Calculated properties

1. wurtzite ZnS: GW (G0W0 from PBE) computed band gap 3.16 eV [measured: band gap 3.91 eV (2H, 2 K, gap at Gamma)]
2. cubic Cu4Zn4AsP3 [#215], -3% biaxial strain in the (001) plane: DFT-LDA volume 14.2 A^3/atom
3. hexagonal WSbI [#187]: rev-vdW-DF2 ρ 9.934 g/cm^3, mean NN distance 2.810 Å, length of lattice vector a 3.370 Å, unit-cell parameter c 14.70 Å, ⟨d⟩ from the Sb site to its 3 NNs 2.797 Å
4. monoclinic Hf2SiGe [#12]: optB88-vdW electronic density of states near the Fermi level (within about 0.2 eV) 0.406 states/eV per atom, average Fermi velocity 5.065 10⁵ m/s
5. tetragonal VMnAs [#129], +2.25% biaxial strain in the (100) plane: DFT (PBEsol) (remark: doubtful: the cells may differ in a second way, such as a distortion that only some of them made, so their differences needn't come from the stated change) electronic density of states near the Fermi level (within about 0.2 eV) 1.099 states/eV per atom, spin polarization near the Fermi level 2.42 %, maximum atom-resolved spin moment 2.330 μB, ΔE vs. the undeformed cell 2.502 meV per atom, average in-plane stress (tensile positive) 1.824 GPa
6. trigonal NbMoSe3Te [#156], -1% biaxial strain in the (0001) plane: r²SCAN+D3(BJ) length of lattice vector a 3.396 Å, unit-cell parameter c 13.27 Å, ρ 6.933 g/cm^3, mean NN distance 2.589 Å, min. Te–1NN distance 2.772 Å, longest center-to-vertex distance in the Te coordination polyhedron 2.772 Å
7. trigonal Ba2SrSi6N2O12 [#143], at 3 GPa: DFT (PBEsol) hole effective mass (harmonic mean over directions) 1.960 mₑ
8. CdCr2S4 thiospinel, spins alternating (001) planes: DFT-LDA total magnetic moment per atom 0.00 Bohr magnetons per atom [measured: CdCr2S4 (Fd-3m): saturation moment per atom 0.8571 μB]
9. spinel MgIn2O4 [Fd-3m]: PW91 volume 13.2 A^3/atom
10. tetragonal Zn4SnSiO8 [#82]: rigid-ion Morse (force field) VRH shear modulus G 33.08 GPa, E_Hill 90.96 GPa, second-order elastic constant C11 139.4 GPa, second-order elastic constant C12 100.3 GPa, second-order elastic constant C13 115.1 GPa, second-order elastic constant C33 163.8 GPa
11. Cd7ZnS4Te4 [R3m], +3% uniaxial strain along [0001]: Stillinger-Weber (force field) volume 28.6 A^3/atom
12. delta-MoN [#186]: DFT (PBEsol) formation energy from the elements -0.64 eV/atom [measured: MoN (phase not stated): formation enthalpy -17 kcal/mol]